Calculated properties

Q: What does HSE06 give for TlAg3MgTiO6 (P-6c2, hexagonal)?
A: The net spin moment is 0.0 μB/atom.

Task: estimate the r2SCAN+rVV10 result for In7BAs8S32 (P-4, tetragonal).
Answer: formation energy from the elements -0.3 eV/atom

Q: What does r2SCANh give for PbGa15RhSn7O40 (P1)?
A: The calculated SOC-corrected band gap is 2.03 eV, the crystallographic density Dx is 6.10 g/cm^3 and the ΔE vs. competing phases is 101 meV per atom.

Task: estimate the r2SCAN result for face-centered cubic iridium.
Answer: mean atomic volume 14 Å^3/atom
Experimentally, it has a volume of 14.15 Å³/atom (diffraction).

Q: What does r2SCAN give for Hf3Ta3C5 (Cm, monoclinic)?
A: The crystallographic density Dx is 13.46 g/cm^3, the ΔE vs. competing phases is 18 meV per atom, the cohesive energy (E_coh) is 8.28 eV/atom and the total density of states (TDOS) at EF is 0.28 per eV per atom.

Q: What does r2SCAN give for a (001)-oriented NbMoO4 surface (Pbcn, orthorhombic)?
A: The surface energy is 1.2 J m⁻².

Q: What does r2SCAN give for Ba2GaTaO6 (Fm-3m, cubic)?
A: The net spin moment is 0.0 μB/atom.

Task: estimate the r2SCAN result for NaZn2BeGaSe5 (P2_12_12_1, orthorhombic).
Answer: crystallographic density Dx 4.79 g/cm^3, ΔE vs. competing phases 52 meV per atom and cohesive energy (E_coh) 3.21 eV/atom

Q: What does optB86b-vdW give for α-lead(II) oxide (P4/nmm, tetragonal)?
A: The crystallographic density Dx is 9.11 g/cm^3 and the ΔE vs. competing phases is -191 meV per atom.
In experiments on PbO (P4/nmm), the density is 9.14 g/cm³ (litharge, tetragonal, specific gravity).

Q: What does r2SCAN give for the (10-12) surface of ZrWC2 (P63/mmc)?
A: The surface energy is 2.5 J m⁻².

Task: estimate the HSEsol result for AgIn27As27I (R3, rhombohedral).
Answer: net spin moment 0.0 μB/atom

Q: What does r2SCAN give for NiCoO2 (C2/m, monoclinic)?
A: The mean atomic volume is 10 Å^3/atom.

Task: estimate the r2SCAN result for NaGa2Hf2N5 (P6_3mc, hexagonal).
Answer: formation energy from the elements -1.2 eV/atom

Q: What does HSE06 give for ordered In0.8Al0.2As (R3m, rhombohedral)?
A: The calculated band gap Eg is 0.7 eV.

Q: What does PBEsol, at the ground state's structure give for Sr2Si5N8 (Pmn2_1, orthorhombic)?
A: The estimated EC − E_5d(Ce³⁺) is 1.29 eV.

Task: estimate the the study of adsorption in HSE06+D4 (starting from r2SCAN's structures) result for a (001)-oriented La2Pb5Sn3 surface (P4/mmm, tetragonal).
Answer: energy of adsorption of oxygen from D4-corrected HSE06 0.81 eV

Task: estimate the r2SCAN result for β-VTeO4 (P21/c).
Answer: average surface energy of the equilibrium crystal shape 0.48 J m⁻², Wulff area fraction of the main facet family 34 %, flatness of the equilibrium crystal habit 1.24, elongation of the equilibrium crystal habit 1.7, sphericity of the equilibrium crystal shape 0.83 and formation energy of a 5 nm nanoparticle -1.801 eV/atom

Task: estimate the r2SCAN result for chalcopyrite zinc silicon arsenide (I-42d, tetragonal).
Answer: net spin moment 0.0 μB/atom

Task: estimate the r2SCAN result for KPtO3 (Pn-3, cubic).
Answer: mean atomic volume 14 Å^3/atom

Task: estimate the r2SCAN result for HfFeSb (F-43m, cubic).
Answer: formation energy from the elements -0.3 eV/atom

Q: What does DD-RSH-CAM with spin-orbit coupling give for CaTh4(AsO4)6 (I-4m2, tetragonal)?
A: The calculated band gap Eg is 7.3 eV.

Task: estimate the r2SCAN result for Ti3Co4Cu (R-3m, rhombohedral).
Answer: mean atomic volume 12 Å^3/atom

Task: estimate the r2SCAN+rVV10 result for the (0001) surface of Bi10Se3 (R-3m).
Answer: surface energy 0.2 J m⁻²

Q: What does HSE06 give for Ca3Cd(O2)4 (P2, monoclinic)?
A: The calculated band gap Eg is 4.4 eV.